TaNbO5 [Pm] by DFT-PBEsol → unit-cell parameter a 3.838 angstrom, lattice parameter b 3.853 angstrom, lattice parameter c 6.772 angstrom, mass density 6.103 g/cm³, average nearest-neighbor distance ⟨d_NN⟩ 1.922 angstrom, interaxial angle β in the conventional cell 106.0 deg
layered alpha-LiAlO₂ by DFT-PBEsol → V/N 8.0 Å³/atom; vs lab value: LiAlO2 (P41212): volume = 10.52 Å³/atom (diffraction)
Fe₄AsP [P2₁/m, no. 11], in the ferromagnetic phase by WC → magnetic moment 1.01 μB/atom
Na [Im-3m] by r2SCAN+D4 → V/N 38.5 Å³/atom; vs lab value: volume = 37.71 Å³/atom (5 K, diffraction)
Cd5HgZn2Se8 [P3m1], -2% uniaxial strain along [0001] by DFT-PBE → V/N 28.2 Å³/atom
LaB₆ [Pm3̄m, no. 221], under an applied pressure of 7.5 GPa by r2SCAN+D3(BJ) → V/N 9.7 Å³/atom; vs lab value: LaB6 (Pm-3m) at ambient pressure: volume = 10.26 Å³/atom (diffraction)
Al₅BN₆ [R3, no. 146] by TPSS → CBM effective mass 0.35 m0
HfTiSe₄ [P2₁/m, no. 11] by MACE-MPA-0 (machine-learned potential) → heat of formation -1.08 eV atom⁻¹
Ge2N2O [Cmc21] by DFT-PBEsol → maximum first-shell bond length around oxygen 1.782 angstrom
RbLiS [P63/mmc] by DFT-PBEsol → bulk modulus B_0 28 GPa
InGa₃O₆ [Cm, no. 8], +1.2% (100) biaxial strain by CHGNet 0.3.0 (machine-learned potential) → V/N 11.9 Å³/atom
IrCoAl4 [Cmmm], -1.5% uniaxial strain along [100] by DFT-PBEsol → unit-cell parameter a 5.336 angstrom, lattice parameter b 8.409 angstrom, lattice parameter c 4.185 angstrom, mass density 6.351 g/cm³, average nearest-neighbor distance ⟨d_NN⟩ 2.472 angstrom, smallest first-neighbour distance of iridium 2.490 angstrom
MoSn₂ [P6₂22, no. 180], -0.8% (0001) biaxial strain by DFT-PBEsol → V/N 18.9 Å³/atom
hexagonal NbB₂, +2.4% (0001) biaxial strain by DFT-PBEsol → mean density of states in a window of roughly ±0.2 eV centred on E_F 0.308 states/eV per atom, ⟨v_F⟩ 8.483 10⁵ m/s, E_strained − E_unstrained 18.40 meV per atom, average in-plane stress (tensile positive) 13.49 GPa
Co₅Ge₂Si₃ [C2/m, no. 12] by WC → computed band-gap energy 0.00 eV
NbNiSi [F4̄3m, no. 216], -2.25% biaxial strain in (111), no Poisson relaxation by DFT-PBE → mean density of states in a window of roughly ±0.2 eV centred on E_F 0.907 states/eV per atom, ⟨v_F⟩ 3.208 10⁵ m/s, E_strained − E_unstrained 20.61 meV per atom, average in-plane stress (tensile positive) -10.18 GPa
LaBiAl2O6 [P-3m1] by MACE-MPA-0 (machine-learned potential) (remark: doubtful: the cell is unstable against strain in DFT) → single-crystal elastic constant C11 112.5 GPa, single-crystal elastic constant C12 171.7 GPa, single-crystal elastic constant C13 140.2 GPa, single-crystal elastic constant C33 279.6 GPa, single-crystal elastic constant C44 106.1 GPa
Pb2SnTiO6 [P4/mmm], at 12 GPa by DFT-PBEsol → relative volume change -5.799 %
Sc₂InGaS₆ [Cm, no. 8], +2% (001) biaxial strain by DFT-PBEsol → maximum first-shell bond length around indium 2.811 angstrom, out-of-plane strain ε_⊥ for the (001) orientation -1.598 %
3C-SiC [F4̄3m, no. 216] by DFT-PBE (remark: without LO-TO splitting) → maximum zone-center phonon frequency (no LO-TO splitting) 775 cm^-1; vs lab value: highest zone-centre phonon = 797.5 cm⁻¹ (3C (zinc blende), 292 K, FTIR reflectance)
SrSc2NbO6 [R32], at 3 GPa by DFT-PBEsol → V/N 12.2 Å³/atom
Zr₂VRu₃Si₃ [Amm2, no. 38] by SevenNet-0 (machine-learned potential) → heat of formation -0.81 eV atom⁻¹
KFeSSe [Cc, no. 9], +1.2% (001) biaxial strain by DFT-PBE (remark: not the ground state) → maximum first-shell bond length around selenium 2.343 angstrom, out-of-plane strain ε_⊥ for the (001) orientation -0.450 %
NiAs-type MoN by PBE+rVV10L → V/N 10.1 Å³/atom; vs lab value: MoN (P63mc): volume = 10.01 Å³/atom (diffraction)
Cd₃ZnSe₂Te₂ [P3m1, no. 156] by Stillinger-Weber (force field) → VRH shear modulus G 21.88 GPa, E_Hill 57.10 GPa, single-crystal elastic constant C11 81.32 GPa, single-crystal elastic constant C12 35.32 GPa, single-crystal elastic constant C13 31.18 GPa, single-crystal elastic constant C33 81.48 GPa
SnCuO₂ [P4mm, no. 99] by DFT (LDA) → mean density of states in a window of roughly ±0.2 eV centred on E_F 0.493 states/eV per atom, ⟨v_F⟩ 3.058 10⁵ m/s
CuGaC2O6 [R-3] by DFT-PBEsol → V/N 9.3 Å³/atom
CuCrAsBr [R3m, no. 160] by RPBE (remark: doubtful: it includes the strain energy of another functional's geometry) → heat of formation -0.06 eV atom⁻¹
ZrCo₃B₂ [P6/mmm, no. 191] by DFT (r2SCAN) → V/N 10.1 Å³/atom; vs lab value: volume = 10.39 Å³/atom (diffraction)
Li3Cu2SbO6 [C2/m] by PET-OMat-S (machine-learned potential) → VRH shear modulus G 47.45 GPa, E_Hill 120.8 GPa, VRH Poisson's ratio 0.274, longitudinal wave speed c_L in a polycrystal 5.504 km s⁻¹, transverse elastic wave velocity in the polycrystal 3.072 km s⁻¹, elastic Debye temperature θ_D 471.6 K
Mg4ZnCdO6 [Pm], -0.5% biaxial strain in the (001) plane by PBE0 → computed band-gap energy 4.90 eV
PdSi [Pnma], on the lattice of NiSi by r2SCAN+rVV10 → computed band-gap energy 0.00 eV; vs lab value: unstrained PdSi (B31, Pnma): band gap = 0 eV (a metal, no gap)